Computed values

The (10-10) surface of PtB in P-3m1 (8.0 Å film) was studied in hybrid DFT (HSE06), where its calculated E_g equals 0.00 eV. The (100) face of Ga₅N₂P₂As in Imm2 (5.5-Å-thick slab) was studied in DFT (LDA) (remark: doubtful: the gap is so narrow that the bands may be crossed or inverted), where its calculated E_g equals 0.02 eV. Within DFT (PBEsol), the (0001) face of Ta-Rh compound TaRh₃ in P6₃/mmc (8.8-Å-thick slab) is found to have a calculated E_g of 0.00 eV. Within DFT (r2SCAN), the (110) surface of MgZnS2 in I-42d (3.9 Å film) is found to have a calculated E_g of 3.64 eV. Within BEEF-vdW, the (010) surface of NaSr3Sb2H in Immm (12.2 Å film) (remark: doubtful: the gap is so narrow that the bands may be crossed or inverted) is found to have a calculated E_g of 0.02 eV. Within r2SCAN+rVV10, the (001) face of CrB-type manganese monoboride (17.6-Å-thick slab) is found to have a calculated E_g of 0.00 eV. As measured, bulk MnB (Pnma) has a band gap of 0 eV (a metal, no gap). The (010) surface of La2PtGa in P21/m (6.5 Å film) was studied in r2SCAN+SOC, where its calculated E_g equals 0.00 eV. Within MGGAC, Ti2Ta in P6/mmm is found to have a calculated E_g of 0.00 eV. Within hybrid DFT (HSE06), the (311) surface of Pd3In in Pm-3m (7.2 Å film) is found to have a calculated E_g of 0.00 eV. The (110) face of Ta-Cu compound Ta₅Cu in C2/m (12.8-Å-thick slab) was studied in HSE12s, where its calculated E_g equals 0.00 eV. Within HSE03, the (110) face of Sc-Ru-Pd compound Sc₅RuPd₄ in P4/mmm (9.1-Å-thick slab) is found to have a calculated E_g of 0.00 eV. TaRu2RhAl2 in P4mm was studied in LAK, where its calculated E_g equals 0.00 eV. The (110) surface of KTlCl2 in Fm-3m (10.6 Å film) was studied in hybrid DFT (HSE06), where its calculated E_g equals 4.75 eV. Within BEEF-vdW, the (100) face of Mg-Zn compound Mg₅Zn₄ in I4/mmm (4.4-Å-thick slab) is found to have a calculated E_g of 0.00 eV. Within DFT (PBEsol), Ir₃S₂Te₄ in C2/m is found to have a calculated E_g of 0.00 eV. A nanosheet of La₂PbI₂ (lanthanum lead iodide) in R-3m (2-layer stack) was studied in DFT (LDA) (remark: doubtful: the gap is so narrow that the bands may be crossed or inverted), where its calculated E_g equals 0.12 eV. Ba₆SiGeO₂ in I-42m was studied in DFT (PBEsol), where its calculated E_g equals 0.00 eV. The (100) face of Sc₂PdSi₂ (scandium palladium silicide) in P4/mbm (12.6-Å-thick slab) was studied in hybrid DFT (HSE06), where its calculated E_g equals 0.00 eV. The (0001) surface of D019 MoCo3 in P63/mmc (4.0 Å film) was studied in WC, where its calculated E_g equals 0.00 eV. Within hybrid DFT (HSE06), ordered Ba₀.₅Ca₀.₅As in P-6m2 is found to have a calculated E_g of 0.53 eV. PbCdSnSe₃ (lead cadmium tin selenide) in C2 was studied in r2SCANh, where its calculated E_g equals 0.49 eV. Within DFT (LDA), HfMn₂O₃ (hafnium manganese oxide) in P-62c is found to have a calculated E_g of 0.00 eV. Within HSEsol, the (10-10) face of iridium(III) fluoride in R-3c (5.7-Å-thick slab) is found to have a calculated E_g of 1.54 eV. silver aluminium diselenide in R-3m was studied in WC, where its calculated E_g equals 0.80 eV. In experiments on AgAlSe2 (I-42d), the band gap is 2.55 eV. The (10-11) face of Mn-Sn compound Mn₃Sn₂ in R-3m (8.9-Å-thick slab) was studied in DFT (PBEsol) (remark: not the ground state; doubtful), where its calculated E_g equals 0.00 eV. Within HISS, the (100) face of BaAgSi (barium silver silicide) in Immm (8.9-Å-thick slab) is found to have a calculated E_g of 0.00 eV. Within hybrid DFT (HSE06), the Pt-Ag-Cu-Al compound PtAgCu₂Al₆ in Cm is found to have a calculated E_g of 0.00 eV. Within DFT (PBEsol), Ba₂CuAu₃P₈ (barium copper gold phosphide) in C2 is found to have a calculated E_g of 0.15 eV. Co₂Pt₃NiCuAu in P-1 was studied in PBEsol+DMFT, where its calculated E_g equals 0.00 eV. AlIn₂Ga₅As₇Sb in Pm was studied in SCAN+rVV10, where its calculated E_g equals 0.00 eV. The (110) face of Fe-Ir-Zn compound Fe₂Ir₃Zn in P4/mmm (7.6-Å-thick slab) was studied in DFT (r2SCAN), where its calculated E_g equals 0.00 eV. The (11-20) face of MgAuP (magnesium gold phosphide) in P3m1 (8.2-Å-thick slab) was studied in HISS+SOC, where its calculated E_g equals 0.68 eV.